Task: estimate the r²SCAN result for ScFeGe [I4/mmm] (non-spin-polarized).
Answer: DOS within ~0.4 eV of EF 0.476 states/eV per atom and energy difference E − E(FM start) 322.7 meV per Fe atom

Q: What does SOGGA give for Hg₃Zn₅S₅Se₃ [P3m1] (+1% (0001) biaxial strain, out-of-plane dimension fixed)?
A: The strain energy is 1.735 meV per atom and the mean biaxial stress (tension positive) is 1.369 GPa.

Q: What does HSE give for cadmium tin nitride (CdSnN₂) [I4₁/amd]?
A: The DOS within ~0.2 eV of EF is 0.019 states/eV per atom.

Task: estimate the r²SCAN result for ZrCdAl2 [P4/mmm].
Answer: bulk modulus K 104 GPa

Task: estimate the GGA-PBEsol result for Fe7Mn3PdNi3 [P4mm] (remark: doubtful).
Answer: ΔHf 0.00 eV atom⁻¹

Q: What does r²SCAN give for Nb₃Au [Pm3̄n] (+3% (111) biaxial strain, out-of-plane dimension fixed) (remark: doubtful)?
A: The strain energy is 36.81 meV per atom.

Task: estimate the SCAN result for HfFe₆Ge₆ [P6/mmm] (-0.8% (101̄0) biaxial strain).
Answer: DOS within ~0.4 eV of EF 0.513 states/eV per atom, near-EF spin polarization -14.09 % and highest spin moment of any atom 2.287 μ_B
When unstrained HfFe6Ge6 (P6/mmm) is measured, the ordered moment is 1.9 μB (for Fe, powder neutron diffraction at low temperature).

Task: estimate the GGA-PBEsol result for Pd4Ni [R-3m] (spins alternating (0001) planes).
Answer: DOS within ~0.4 eV of EF 1.571 states/eV per atom, highest spin moment of any atom 0.877 μ_B and E − E(FM start) 10.41 meV per Ni atom

Task: estimate the LDA result for C₂₆H₁₆Se₂ [P2₁/c].
Answer: theoretical band gap 2.04 eV

Task: estimate the HSE result for RbCuSi₂ [P4₂/mmc] (remark: doubtful: two programs disagree under PBEsol).
Answer: mean nearest-neighbour (NN) spacing 2.588 angstrom and lattice parameter c 8.610 angstrom

Task: estimate the GGA-PBEsol result for Sc₅Cu₄Al [P4/mmm].
Answer: elastic constant C33 127.9 GPa, elastic constant C44 61.02 GPa, Poisson's ratio from the Hill-averaged bulk and shear moduli 0.297, longitudinal wave velocity of the polycrystalline aggregate 5.558 km/s, vt (polycrystal) 2.986 km/s and θD^el 385.9 K

Task: estimate the r²SCAN result for TiNbCo₆ [Fm3̄m].
Answer: DOS within ~0.2 eV of EF 0.814 states/eV per atom, Voigt–Reuss–Hill shear modulus 137.8 GPa, E_Hill 348.7 GPa, elastic constant C11 373.1 GPa, elastic constant C12 184.0 GPa and elastic constant C44 177.5 GPa